Computed values

Cs2TeI6 [Fm-3m]; r2SCAN+rVV10; G-modulus: 7 GPa; Young's modulus: 19 GPa
Li2FeCoAs2 [P-4m2]; r2SCAN; G-modulus: 37 GPa; Young's modulus: 91 GPa
Ni2Ir2Pt [C2/m]; r2SCAN; G-modulus: 132 GPa; Young's modulus: 342 GPa
Ac4AsS3 [I4/mmm]; r2SCAN; G-modulus: 39 GPa; Young's modulus: 99 GPa
MnTe [F-43m]; r2SCAN+rVV10; G-modulus: 12 GPa; Young's modulus: 32 GPa; vs expt.: MnTe (F-43m): Young's modulus 34 GPa (film, nanoindentation on the)
TlSn2Br5 [P21/c]; r2SCAN+rVV10; G-modulus: 10 GPa; Young's modulus: 25 GPa
NaFe4P12 [Im-3]; r2SCAN; G-modulus: 110 GPa; Young's modulus: 263 GPa
In4Te2S [Pnnm]; r2SCAN+rVV10; G-modulus: 18 GPa; Young's modulus: 47 GPa
Th5Pb3B [P63/mcm]; r2SCAN; G-modulus: 41 GPa; Young's modulus: 105 GPa
ThSn2N [P4/nmm]; r2SCAN; G-modulus: 25 GPa; Young's modulus: 67 GPa
TlAlSe3 [Cc]; r2SCAN+rVV10; G-modulus: 16 GPa; Young's modulus: 40 GPa
In4SeS3 [Pm]; r2SCAN+rVV10; G-modulus: 21 GPa; Young's modulus: 53 GPa
Ba2AgP [R-3m]; r2SCAN+rVV10; G-modulus: 13 GPa; Young's modulus: 34 GPa
CaCu2O2 [I41/amd]; r2SCAN; G-modulus: 31 GPa; Young's modulus: 83 GPa
TlBi3 [Im-3m]; r2SCAN+rVV10; G-modulus: 16 GPa; Young's modulus: 44 GPa
Cu6Cr3RhMo4O24 [C2/c]; r2SCAN; G-modulus: 114 GPa; Young's modulus: 291 GPa
Hf3TiNi4Ge4 [P-43m]; r2SCAN; G-modulus: 93 GPa; Young's modulus: 233 GPa
K2AgAu2 [Imm2]; r2SCAN+rVV10; G-modulus: 15 GPa; Young's modulus: 41 GPa
Al3Zr10N16 [R-3m]; r2SCAN; G-modulus: 125 GPa; Young's modulus: 315 GPa
La4Sc3AlO12 [P21/c]; r2SCAN; G-modulus: 91 GPa; Young's modulus: 231 GPa
Li2BeSnTe4 [I-4]; r2SCAN+rVV10; G-modulus: 14 GPa; Young's modulus: 37 GPa
Cs2KGaOS2 [P21/c]; r2SCAN; G-modulus: 11 GPa; Young's modulus: 27 GPa
PbAl2O4 [Ama2]; r2SCAN; G-modulus: 41 GPa; Young's modulus: 105 GPa
VO2 [P21/c]; r2SCAN; G-modulus: 95 GPa; Young's modulus: 250 GPa
Rh3Zn2Al [Cmmm]; r2SCAN; G-modulus: 99 GPa; Young's modulus: 256 GPa
NbW3C3 [Pm-3m]; PBEsol; G-modulus: 227 GPa; Young's modulus: 562 GPa
DyTaO4 [P2/c]; r2SCAN; G-modulus: 79 GPa; Young's modulus: 204 GPa; vs expt.: DyTaO4 (phase not stated): Young's modulus 135.45 GPa
K11Bi5O12 [Cm]; r2SCAN+rVV10; G-modulus: 17 GPa; Young's modulus: 44 GPa
CsTlNi2Cr3O12 [P213]; r2SCAN+U; G-modulus: 36 GPa; Young's modulus: 88 GPa
CsSnSb [Pnma]; r2SCAN; G-modulus: 5 GPa; Young's modulus: 12 GPa
Y3InTe6 [Cmc21]; r2SCAN; G-modulus: 21 GPa; Young's modulus: 53 GPa
BiSb3 [P2/m]; r2SCAN; G-modulus: 19 GPa; Young's modulus: 47 GPa